Computed values

Task: estimate the a Pourbaix diagram (r²SCAN, with tabulated energies of ions and oxides) result for Pb2MoO5 in C2/m.
Answer: maximum percentage of non-O, non-H atoms lost to dissolution or gas evolution over pH 5 to 9 and potentials of 0.6 to 1 V 33 %, volume ratio of oxygen-containing solid products to the parent phase at its least stable point within pH 5 to 9 and 0.6 to 1 V 0.6, worst-case driving force for decomposition in water (5 ≤ pH ≤ 9, 0.6 to 1 V) 0.06 eV atom⁻¹ and maximum log₁₀ solubility (mol/kg) for pH 5–9 and potentials from 0.6 to 1 V 0.00

Task: estimate the a Pourbaix diagram (r²SCAN, with tabulated energies of ions and oxides) result for Pb3O3H2I2 in C2/m.
Answer: maximum percentage of non-O, non-H atoms lost to dissolution or gas evolution over pH 5 to 9 and potentials of 0.6 to 1 V 100 %, volume ratio of oxygen-containing solid products to the parent phase at its least stable point within pH 5 to 9 and 0.6 to 1 V 0.0, worst-case driving force for decomposition in water (5 ≤ pH ≤ 9, 0.6 to 1 V) 0.11 eV atom⁻¹ and maximum log₁₀ solubility (mol/kg) for pH 5–9 and potentials from 0.6 to 1 V 0.00

Q: What does a Pourbaix diagram (r²SCAN+rVV10, with tabulated energies of ions and oxides) give for wulfenite (lead molybdate)?
A: The maximum percentage of non-O, non-H atoms lost to dissolution or gas evolution over pH 5 to 9 and potentials of 0.6 to 1 V is 0.0 %, the volume ratio of oxygen-containing solid products to the parent phase at its least stable point within pH 5 to 9 and 0.6 to 1 V is 0.0, the worst-case driving force for decomposition in water (5 ≤ pH ≤ 9, 0.6 to 1 V) is 0.00 eV atom⁻¹ and the maximum log₁₀ solubility (mol/kg) for pH 5–9 and potentials from 0.6 to 1 V is -8.0.

Q: What does a Pourbaix diagram (r²SCAN, with tabulated energies of ions and oxides) give for Zn3Sr4F14 in P-62m?
A: The maximum percentage of non-O, non-H atoms lost to dissolution or gas evolution over pH 5 to 9 and potentials of 0.6 to 1 V is 100 %, the volume ratio of oxygen-containing solid products to the parent phase at its least stable point within pH 5 to 9 and 0.6 to 1 V is 0.3, the worst-case driving force for decomposition in water (5 ≤ pH ≤ 9, 0.6 to 1 V) is 0.26 eV atom⁻¹ and the maximum log₁₀ solubility (mol/kg) for pH 5–9 and potentials from 0.6 to 1 V is 0.00.